LDA gives triclinic Ge₂SnSiO₈ in P1 ((001) biaxial strain, ε = -1.5%) a calculated band gap of 3.28 eV. GGA-PBE gives hexagonal Hf₅ZrN₆ in P6̄m2 a mean density of states in a window of roughly ±0.4 eV centred on EF of 0.248 states/eV per atom. SCAN gives rhombohedral Mo₃Zr₂N₅ in R3̄m a cell volume per atom of 10.8 Å³/atom. PBE+U predicts that NiSn3O2F10 in C2/m has a magnetic moment of 0.12 μB/atom. r²SCAN gives monoclinic BeSiCO in Pm (remark: doubtful: it includes the strain energy of another functional's geometry) a ΔE vs. I212121 order of 134.8 meV per atom. GGA-PBEsol gives LiGdO2 in I41/amd a cell volume per atom of 13.3 Å³/atom. GGA-PBE predicts that cubic Al₃BP₄ in P4̄3m has a calculated band gap of 1.05 eV. PET-OMat-S (machine-learned potential) gives Ag2Li4BiSb in P4/nmm (+1% uniaxial strain along [100], other dimensions held) an energy relative to the unstrained structure of 0.389 meV per atom and a uniaxial stress (tension positive) of 0.650 GPa. PET-OMAD-S+D3(BJ) (machine-learned potential) predicts that cubic SrHF in F4̄3m ((001) biaxial strain, ε = +0.75%) has a cell volume per atom of 15.7 Å³/atom. GGA-PBE predicts that high cristobalite (SiO₂) (-1.2% [001] uniaxial strain) (remark: doubtful) has a harmonic mean of the directional hole effective masses of 1.394 m₀. HSE gives Ba2CeTiO6 in P4/mmm a calculated smallest valence-to-conduction band gap at the same k-point of 4.012 eV. PBE+D3(BJ) predicts that monoclinic TaWS₂Se₂ in C2/m has an average W-site bond length (6 nearest neighbors) of 2.514 Å. GGA-PBEsol predicts that NaMnSb in P4/nmm (+1% uniaxial strain along [110]) has a calculated band gap of 0.30 eV. In experiments on unstrained CsPbBr3 (Pm-3m), the volume is 40.45 Å³/atom (diffraction). GGA-PBEsol gives cubic CsPbBr₃ in Pm3̄m (-1.5% [110] uniaxial strain) a cell volume per atom of 40.2 Å³/atom. GGA-PBEsol predicts that tetragonal Ba₂TiRuO₆ in P4/mmm has a cell volume per atom of 12.5 Å³/atom. GGA-PBE predicts that trigonal SnGe₃ in P3̄m1 ((0001) biaxial strain, ε = +3%) has an energy relative to the unstrained structure of 17.02 meV per atom and an average in-plane stress (tensile positive) of 3.210 GPa.